| crystal | space group | system | theory | remark | result | lab value |
|---|---|---|---|---|---|---|
| trigonal titanium molybdenum aluminum nitride (TiMoAlN) | P3̄m1 | - | r²SCAN | - | a 2.913 Å; lattice parameter c 13.97 Å | - |
| rhombohedral magnesium indium gallium oxide (Mg₂In₃GaO₈) | R3̄m | substitutional Pb impurity at the In site (PbIn), on 1 of 12 sublattice sites | r²SCAN | - | a 6.274 Å; lattice parameter c 15.18 Å; average distance from the dopant site to its 6 nearest neighbors 2.298 Å; volume change per atom 1.198 % | - |
| monoclinic potassium sodium zinc selenide (KNaZnSe₂) | C2/c | - | HSE | - | a 8.810 Å; lattice parameter b 11.83 Å; lattice parameter c 6.776 Å; crystal density 3.344 g/cm³; mean nearest-neighbour distance 2.710 Å; β (conventional cell) 126.6 deg | - |
| tetragonal intermetallic YScZn₆ | P4/mmm | substitutional Hg impurity at the Zn site (HgZn) (next to 8 Zn), on 1 of 24 sublattice sites | r²SCAN | - | a 4.563 Å; lattice parameter c 6.489 Å; average distance from the dopant site to its 8 nearest neighbors 2.801 Å; volume change per atom 1.285 % | - |
| tetragonal calcium palladium silver antimonide (Ca₂Pd₄AgSb₃) | P4̄m2 | substitutional In impurity at the Pd site (InPd) (site 1 of 3), with 25% indium | r²SCAN | - | a 4.317 Å; lattice parameter c 12.22 Å; average distance from the dopant site to its 4 nearest neighbors 2.851 Å; volume change per atom 4.119 % | - |
| Ca2BiTaO6 | R-3 | Sn substituting for Bi, 1 in 4 | r²SCAN | - | a 5.836 Å; lattice parameter c 14.09 Å; average distance from the dopant site to its 6 nearest neighbors 2.260 Å; volume change per atom -1.545 % | - |
| orthorhombic MgCdSeTe | I2₁2₁2₁ | substitutional Al impurity at the Mg site (AlMg), with 25% aluminum | r²SCAN | - | a 6.351 Å; lattice parameter b 6.349 Å; lattice parameter c 12.22 Å; average distance from the dopant site to its 4 nearest neighbors 2.540 Å; volume change per atom -0.216 % | - |
| orthorhombic Ca₂CdSbBi | Cmc2₁ | - | GGA-PBEsol | - | a 4.668 Å; lattice parameter b 17.47 Å; lattice parameter c 7.163 Å; crystal density 5.952 g/cm³; mean nearest-neighbour distance 3.008 Å; shortest interatomic contact 2.888 Å | - |
| orthorhombic intermetallic LaYPt₂ | Amm2 | substitutional Ca impurity at the La site (CaLa), on 1 of 6 sublattice sites | r²SCAN | - | a 4.500 Å; lattice parameter b 3.861 Å; lattice parameter c 10.80 Å; average distance from the dopant site to its 7 nearest neighbors 3.052 Å; volume change per atom -0.942 % | - |
| tetragonal intermetallic La₆SnBi | P4/mmm | - | r²SCAN | - | a 5.054 Å; lattice parameter c 10.12 Å | - |
| CaMgYZn | P4mm | - | r²SCAN | - | a 3.621 Å; lattice parameter c 8.053 Å; crystal density 3.439 g/cm³; mean nearest-neighbour distance 3.162 Å; shortest interatomic contact 3.046 Å | - |
| hexagonal intermetallic Mg₃Y₃Zn₂Al | P6̄2m | - | r²SCAN | - | a 7.640 Å; lattice parameter c 4.110 Å; crystal density 3.976 g/cm³; mean nearest-neighbour distance 2.923 Å; shortest interatomic contact 2.809 Å | - |
| triclinic lithium oxide (LiO₈) | P1̄ | substitutional Mg impurity at the Li site (MgLi), on 1 of 4 sublattice sites | rVV10 | doubtful: a missing or small moment may come from starting with too little spin, or none | a 4.127 Å; lattice parameter b 4.971 Å; lattice parameter c 4.933 Å; average distance from the dopant site to its 6 nearest neighbors 2.090 Å; volume change per atom -0.517 % | - |
| trigonal nickel gold indium antimonide (Ni₂AuInSb) | P3m1 | substitutional Bi impurity at the Sb site (BiSb), on 1 of 6 sublattice sites | r²SCAN | - | a 4.272 Å; lattice parameter c 5.423 Å; average distance from the dopant site to its 6 nearest neighbors 2.627 Å; volume change per atom 0.910 % | - |
| tetragonal copper zinc tin selenide (Cu₂ZnSnSe₄) | I4̄2m | substitutional B impurity at the Sn site (BSn), on 1 of 4 sublattice sites | r²SCAN | - | a 5.582 Å; lattice parameter c 11.31 Å; average distance from the dopant site to its 4 nearest neighbors 2.131 Å; volume change per atom -4.715 % | - |
| monoclinic CaOF | C2/m | substitutional N impurity at the O site (NO), on 1 of 8 sublattice sites | HSE | - | a 6.460 Å; lattice parameter b 3.916 Å; lattice parameter c 6.364 Å; mean distance between the dopant and the closest atom 1.361 Å; volume change per atom 0.710 % | - |
| Ca2Rh3Al | R-3m | - | r²SCAN | - | a 5.551 Å; lattice parameter c 11.96 Å | - |
| CoPtNiAl | Cm | Fe substituting for Al, 1 in 9 | r²SCAN | - | a 4.682 Å; lattice parameter b 2.705 Å; lattice parameter c 8.248 Å; average distance from the dopant site to its 12 nearest neighbors 2.626 Å; volume change per atom -0.367 % | - |
| orthorhombic intermetallic Ru₂Co₂NiRh | Pmm2 | - | GGA-PBEsol | - | a 2.603 Å; lattice parameter b 3.627 Å; lattice parameter c 7.647 Å; crystal density 11.08 g/cm³; mean nearest-neighbour distance 2.452 Å; mean nearest-neighbour (NN) distance of nickel for a coordination number of 12 2.560 Å | - |
| TiRh2Sn | I4/mmm | - | r²SCAN | - | a 4.121 Å; lattice parameter c 7.309 Å | - |
| rock-salt CdS | Fm-3m | - | r²SCAN | - | a 5.454 Å | a = 5.464 Å (powder) |
| Zn8S5Se3 | Pmm2 | As substituting for Se (site 2 of 2), 1 in 6 | r²SCAN | - | a 3.855 Å; lattice parameter b 15.60 Å; lattice parameter c 5.500 Å; average distance from the dopant site to its 4 nearest neighbors 2.392 Å; volume change per atom -0.175 % | - |
| rhombohedral MgZn₅S₅Se | R3m | substitutional Cl impurity at the S site (ClS) (site 4 of 5), on 1 of 20 sublattice sites | r²SCAN | - | a 3.889 Å; lattice parameter c 57.34 Å; average distance from the dopant site to its 4 nearest neighbors 2.638 Å; volume change per atom 1.337 % | - |
| full-Heusler MnCo₂Al | - | substitutional Zn impurity at the Co site (ZnCo), on 1 of 16 sublattice sites | GGA-PBEsol | - | a 5.647 Å; average distance from the dopant site to its 8 nearest neighbors 2.487 Å; volume change per atom 1.169 % | - |